When cubic ZrO₂ (space group Fm3̄m, cubic) is calculated with LDA, the electron effective mass m* is 0.71 m_e.

We ran PBE on Hf3NbO8 (space group Cmmm) (remark: doubtful) and found that its average DOS within approximately ±0.4 eV of the Fermi level is 0.341 states/eV per atom.

We ran r2SCAN on InF₃ (space group R3̄c, rhombohedral) (at 12 GPa) and found that its volume change is -17.72 %.

When YLuAl2O6 (space group P-3m1) (+0.8% biaxial strain in the (0001) plane) is calculated with PBE, the calculated band gap Eg is 3.54 eV.

We ran PET-OMat-S (machine-learned potential) on Hf₂Zr₄Ni₃Pt₃Ge₆ (space group P4̄m2, tetragonal) (+2.25% shear strain between [100] and [001]) and found that its strain energy is 2.092 meV per atom and its shear stress τ is 1.630 GPa.

When L10 NiFe (space group P4/mmm, tetragonal) is calculated with PBE, the magnetic moment per atom is 1.59 μB/atom. As measured, Fe0.5Ni0.5 (alloy, Fm-3m) has a saturation moment per atom of 1.56 μB (single crystal, 300 K, disordered, volume magnetization).

We ran PET-OMat-S (machine-learned potential) on TiTaW₂Co₁₂ (space group Amm2, orthorhombic) (remark: without LO-TO splitting) and found that its top zone-centre optical mode is 274 cm-1.

When oldhamite (CaS) (at 1.5 GPa) is calculated with PET-MAD-S 1.6 (machine-learned potential), the V/N is 22.7 Å³ per atom. Experimentally, CaS (Fm-3m) at ambient pressure has a volume of 23.03 Å³/atom (diffraction).

We ran r2SCAN on LiGa (space group Fd-3m) (remark: without LO-TO splitting) and found that its top zone-centre optical mode is 360 cm-1.

When TiTaRu₂ (space group P4/mmm, tetragonal) is calculated with PBEsol, the c13 is 222.0 GPa, the c33 is 320.7 GPa and the c44 is 94.93 GPa.

We ran PBE+D3(BJ) on V2WMoS8 (space group Pmm2) (-0.75% biaxial strain in the (010) plane) and found that its lattice constant a is 3.122 angstrom, its lattice parameter b is 11.80 angstrom, its lattice parameter c is 5.419 angstrom, its theoretical density is 5.306 g/cm3, its ⟨dNN⟩ is 2.351 angstrom and its distance from molybdenum to the closest atom in its first coordination shell is 2.381 angstrom.

When ZrS₃ (space group P2₁/m, monoclinic) (+2% biaxial strain in the (001) plane, other dimensions held) is calculated with HSE06@PBE, the calculated band gap Eg is 2.28 eV. As measured, unstrained ZrS3 (monoclinic, P21/m) has an optical gap of 2.17 eV (single crystal, optical transmission).

When WZ AlAs is calculated with PBEsol+D3(BJ), the V/N is 22.3 Å³ per atom. Measurements on AlAs (F-43m) find a volume of 22.67 Å³/atom (diffraction).

We ran PBEsol on CaHfCu₇Hg₃ (space group Pm, monoclinic) and found that its lattice constant a is 4.949 angstrom, its lattice parameter b is 4.088 angstrom, its lattice parameter c is 9.700 angstrom, its theoretical density is 10.75 g/cm3, its ⟨dNN⟩ is 2.551 angstrom and its lattice parameter β (conventional cell) is 95.33 deg.

We ran r2SCAN on rutile TiO₂ (-0.5% biaxial strain in the (001) plane) and found that its lattice constant a is 4.574 angstrom, its lattice parameter c is 2.963 angstrom, its theoretical density is 4.279 g/cm3, its ⟨dNN⟩ is 1.948 angstrom, its distance from oxygen to the closest atom in its first coordination shell is 1.948 angstrom and its largest O–ligand distance in the first coordination shell is 1.969 angstrom. Experiment gives unstrained TiO2 (rutile, P42/mnm) a = 4.594 Å and a density of 4.26 g/cm³ (white pigment).

We ran PBEsol on Li₂TaNbO₆ (space group R3, rhombohedral) and found that its calculated band gap Eg is 3.48 eV.

When Li₂Sb₂O₃Te₃ (space group R3, rhombohedral) is calculated with PBEsol, the theoretical density is 5.549 g/cm3, the ⟨dNN⟩ is 2.348 angstrom, the lattice constant a is 5.620 angstrom, the lattice parameter c is 22.59 angstrom and the average Sb-site bond length (3 nearest neighbors) is 2.117 angstrom.

We ran WC on TaMoCSi (space group R3m, rhombohedral) and found that its average DOS within approximately ±0.2 eV of the Fermi level is 0.807 states/eV per atom and its average Fermi velocity is 3.755 10⁵ m/s.

When AlB₂N₃ (space group R32, rhombohedral) is calculated with r2SCAN+D3(BJ), the formation enthalpy is -0.90 eV per atom.

When GeCSi₂O₈ (space group C2, monoclinic) is calculated with r2SCAN, the formation enthalpy is -2.13 eV per atom.

When HfTiSi₂ (space group Pmn2₁, orthorhombic) (+1% uniaxial strain along [100]) is calculated with PBEsol, the average DOS within approximately ±0.2 eV of the Fermi level is 0.266 states/eV per atom, the strain energy is 0.939 meV per atom and the σ_uniaxial (tensile > 0) is 2.063 GPa.

When W2S3Se (space group P3m1) is calculated with rev-vdW-DF2 (remark: doubtful), the average DOS within approximately ±0.4 eV of the Fermi level is 0.376 states/eV per atom.

We ran SevenNet-l3i5 (machine-learned potential) on OsRh₃B₈ (space group Amm2, orthorhombic) and found that its bulk modulus B is 283 GPa.

When CuAu-I-type Ga₂SbAs (+1.6% biaxial strain in the (100) plane) is calculated with PBEsol, the lattice parameter c is 5.996 angstrom, the theoretical density is 5.298 g/cm3, the ⟨dNN⟩ is 2.546 angstrom, the distance from arsenic to the closest atom in its first coordination shell is 2.511 angstrom, the largest As–ligand distance in the first coordination shell is 2.532 angstrom and the relative change in the (100) interplanar spacing is -0.913 %.

We ran PBEsol on CdF₂ (space group P4₂/mnm, tetragonal) (-1.2% biaxial strain in the (001) plane) and found that its V/N is 15.2 Å³ per atom. As measured, unstrained CdF2 (Fm-3m) has a volume of 13.03 Å³/atom (diffraction).

We ran PBE on ZrTi₃Si₃Ge (space group Pm, monoclinic) and found that its distance from germanium to the closest atom in its first coordination shell is 2.521 angstrom and its largest Ge–ligand distance in the first coordination shell is 2.841 angstrom.

We ran PBE on InB₄P₅ (space group Cm, monoclinic) and found that its average In-site bond length (4 nearest neighbors) is 2.449 angstrom.

We ran LDA on ZnSiN₂ (space group P6̄m2, hexagonal) (at 3 GPa) and found that its average DOS within approximately ±0.2 eV of the Fermi level is 0.350 states/eV per atom and its average Fermi velocity is 4.180 10⁵ m/s.

When BaPbTi₂O₆ (space group Pmm2, orthorhombic) (-1.5% biaxial strain in the (100) plane) is calculated with PBE, the lattice constant a is 3.941 angstrom, the lattice parameter b is 7.668 angstrom, the lattice parameter c is 4.538 angstrom, the theoretical density is 6.494 g/cm3, the ⟨dNN⟩ is 2.022 angstrom and the distance from titanium to the closest atom in its first coordination shell is 1.762 angstrom.

When Ba₂TiFeO₆ (space group P4/mmm, tetragonal) is calculated with PBEsol, the bulk modulus B is 163 GPa.

When SnCSi₁₄ (space group P4̄2m, tetragonal) is calculated with TPSS (remark: doubtful: the gap is so narrow that the bands may be crossed or inverted), the calculated smallest direct gap is 0.144 eV.

When Si-II (+2.4% uniaxial strain along [110]) is calculated with RPBE (remark: doubtful), the strain energy is 4.456 meV per atom.